Calculated properties

orthorhombic Ag1 Li1 P2 Sr2 (No. 51) | evGW0@r2SCAN | computed band gap: 1.0 eV
rhombohedral Mo1 O2 (No. 160) | r2SCAN+D3(BJ) | elastic constant C33: 59.87 GPa | elastic constant C44: 14.46 GPa | Poisson's ratio (Hill average): 0.263
Ti2TaNbCo12 (P4/mmm) | DFT (r2SCAN) | lattice constant a: 7.145 Å | lattice constant c: 3.571 Å | density: 9.808 g/cm³ | mean distance to the nearest neighbour: 2.509 Å | shortest distance from Co to its first shell of neighbours: 2.495 Å | longest distance from Co to its first shell of neighbours: 2.557 Å
L10 FeAu | rSCAN | magnetic moment: 1.5 μB per atom
monoclinic Br2 C1 O1 S1 (No. 14) | HSE06+D3(BJ) | formation energy: -0.4 eV per atom
2H-TaS2 (P63/mmc) | r2SCAN+D3(BJ) (remark: doubtful: a label or description may not fit the structure that was computed) | volume: 20 Å³ per atom; vs experiment: volume = 19.18 Å³/atom (diffraction)
BaPbHgO2Br2 (Cm) | DFT (r2SCAN) (remark: doubtful) | hole mass (harmonic mean over directions): 2.381 m_e
monoclinic Hf1 Se6 Ti1 V1 (No. 8), under uniaxial strain of -3% in the [010] direction | r2SCAN+D3(BJ) | density of states within about 0.2 eV of the Fermi level: 0.393 states/eV per atom | spin polarisation near the Fermi level: 66.09 % | largest spin moment on one atom: 1.458 μB | energy relative to the unstrained cell: 6.765 meV/atom | uniaxial stress, positive in tension: -3.182 GPa
rhombohedral Ba1 F6 Ni1 (No. 166), biaxial ε∥ = +1.5%, (0001) plane | AM05 (remark: doubtful) | electron effective mass: 2.35 electron masses
orthorhombic Ga1 Rh2 Sc1 (No. 63) | hybrid DFT (HSE06) | computed band gap: 0.0 eV
tetragonal CaTiO3, under uniaxial strain of +1.5% in the [110] direction | hybrid DFT (HSE06) (remark: doubtful) | electron effective mass: 0.77 electron masses
Ta2MoO8 (Cmm2) | DFT (r2SCAN) (remark: doubtful) | electron effective mass: 2.78 electron masses